Computed values

Crystal & Symmetry & System & experiment & Method & Remark & Result \\
\hline
MnSeF & P3m1 & strained +0.75% in shear between [11$\bar{2}$0] and [1$\bar{1}$00] & - & r2SCAN+rVV10 & - & magnetic moment 1.33 μB per atom \\
WRu2 & P63/mmc & - & - & r2SCAN-L & - & mean density of states in a window of roughly ±0.2 eV centred on E$_F$ 0.934 states/eV per atom \\
Zr$_3$S$_2$Se$_4$ & P$\bar{3}$m1 & - & - & r2SCAN+rVV10 & - & softest optical mode frequency at q = 0 (negative if unstable) 21.40 cm⁻¹ \\
LiLaRhSb & F$\bar{4}$3m & - & - & DFT (PBEsol) & - & calculated E$_{gap}$ 0.79 eV \\
Co$_2$B (dicobalt boride) & I4/mcm & P = 8 GPa & Co2B (I4/mcm) at ambient pressure: saturation moment per atom 0.507 μB (printed per 3d atom) & r2SCAN+SOC & - & magnetic moment 0.87 μB per atom \\
CsK2Ag2H5 & C2/m & - & - & hybrid DFT (HSE06) & - & atomic volume 19.8 Å3/atom \\
Nb$_3$W$_3$Mo$_3$Mn$_2$Fe & Imm2 & - & - & DFT (LDA) & - & magnetic moment 0.07 μB per atom \\
BaLaCuO$_4$ & I4mm & - & - & MACE-MPA-0 (machine-learned potential) & - & G$_{VRH}$ 46.11 GPa; Young's modulus (Voigt–Reuss–Hill average) 118.1 GPa; elastic stiffness coefficient c$_{11}$ 190.8 GPa; elastic stiffness coefficient c$_{12}$ 61.03 GPa; elastic stiffness coefficient c$_{13}$ 68.61 GPa; elastic stiffness coefficient c$_{33}$ 87.90 GPa \\
pyrite-type PtSb2 & Pa-3 & -2.25% biaxial strain in the (001) plane, other dimensions held & - & SevenNet-0 (machine-learned potential) & - & strain-induced change in total energy 18.24 meV per atom; average in-plane stress (tensile positive) -5.829 GPa \\
LiCa2SbO & P4/mmm & - & - & hybrid DFT (HSE06) & - & enthalpy of formation -1.80 eV per atom \\
Nb$_2$Cr$_3$Co & R$\bar{3}$m & - & - & hybrid DFT (HSE06) & - & mean density of states in a window of roughly ±0.2 eV centred on E$_F$ 0.680 states/eV per atom; G$_{VRH}$ 65.35 GPa; Young's modulus (Voigt–Reuss–Hill average) 180.6 GPa; elastic stiffness coefficient c$_{11}$ 363.0 GPa; elastic stiffness coefficient c$_{12}$ 239.9 GPa; elastic stiffness coefficient c$_{13}$ 152.5 GPa \\
Li2CdGeBr6 & R3 & - & - & optB88-vdW & - & softest optical mode frequency at q = 0 (negative if unstable) 53.49 cm⁻¹ \\
TaNb$_3$B$_4$ & Cm & - & - & hybrid DFT (HSE06) & - & bulk modulus B 291 GPa \\
MgCN2 & R-3m & +2% biaxial strain in the (11-20) plane, other dimensions held & - & PBE0 & - & calculated minimum direct band gap 6.585 eV \\
Na2TiF6 & P-62m & - & - & PET-MAD-S 1.6 (machine-learned potential) & without LO-TO splitting & highest-frequency Γ mode without LO–TO splitting 524 cm⁻¹ \\
Ba2TiSnO6 & Fm-3m & - & - & DFT (PBEsol) & - & softest optical mode frequency at q = 0 (negative if unstable) 120.2 cm⁻¹; average lattice thermal conductivity at 300 K 7.223 W/m·K; isotopically pure lattice thermal conductivity κ$_{pure}$ at 300 K, averaged over x, y and z 7.282 W/m·K \\
In$_2$GaP$_3$ & I$\bar{4}$m2 & - & - & r2SCANh & - & calculated minimum direct band gap 1.730 eV \\
Cd$_2$ZnS$_2$Te & I$\bar{4}$m2 & - & - & hybrid DFT (HSE06) & - & softest optical mode frequency at q = 0 (negative if unstable) 40.78 cm⁻¹ \\
Zn$_4$InGaO$_7$ & P6$_3$/mmc & biaxial ε$_∥$ = -2.4%, (11$\bar{2}$0) plane & - & DFT (PBEsol) & without LO-TO splitting & highest-frequency Γ mode without LO–TO splitting 645 cm⁻¹ \\
GdNbO$_4$ (gadolinium niobate) & I4$_1$/amd & same cell size and shape as GdVO$_4$ & - & PBE0 & - & magnetic moment 1.17 μB per atom \\
Cd$_2$Ge$_2$AsP$_3$ & C2 & +2% uniaxial deformation along [100], cell otherwise fixed & - & hybrid DFT (HSE06) & - & softest optical mode frequency at q = 0 (negative if unstable) 63.30 cm⁻¹ \\
ZnGa$_2$GeN$_4$ & I$\bar{4}$2m & - & ZnGa2GeN4 (alloy, P63mc): band gap 3.02 eV & hybrid DFT (HSE06) & - & calculated minimum direct band gap 3.028 eV \\
LiNbO3-type ZnSnO3 & R3c & +3% biaxial strain in the (11-20) plane, other dimensions held & - & EV93 & doubtful & mean electronic dielectric constant ε$_∞$ 4.708; n$_{avg}$ (long-wavelength limit, mean over directions) 2.170 \\
Hg$_4$ZnSeTe$_4$ & R3m & - & - & hybrid DFT (HSE06) & - & calculated E$_{gap}$ 0.00 eV \\
Zr2S2SeTe & P3m1 & - & - & DFT (LDA) & - & enthalpy of formation -1.39 eV per atom \\
Rh$_2$In$_2$Sn & P$\bar{3}$m1 & +3% biaxial strain parallel to (0001), zero out-of-plane strain & - & DFT (PBEsol) & without LO-TO splitting & highest-frequency Γ mode without LO–TO splitting 186 cm⁻¹ \\
Li$_2$SiSe$_2$S & Cc & - & - & DFT (r2SCAN) & - & enthalpy of formation -1.08 eV per atom \\
Zn3SSeTe & Imm2 & - & - & DFT (r2SCAN) & - & effective mass of electrons 0.14 m_e \\
W2IrRh & I4/mmm & - & - & MACE-MPA-0 (machine-learned potential) & - & bulk modulus B 340 GPa \\
CaPtN & P4$_2$/mmc & biaxial ε$_∥$ = +1.5%, (110) plane & - & PET-MAD-S 1.6 (machine-learned potential) & - & softest optical mode frequency at q = 0 (negative if unstable) 52.04 cm⁻¹ \\
In$_2$Al$_2$PAs$_3$ & R3m & - & - & DFT (PBEsol) & - & atomic volume 24.7 Å3/atom \\
Au$_5$Cu & Pmmm & - & - & DFT (r2SCAN) & - & intrinsic resistivity at 300 K 3.3 μΩ·cm \\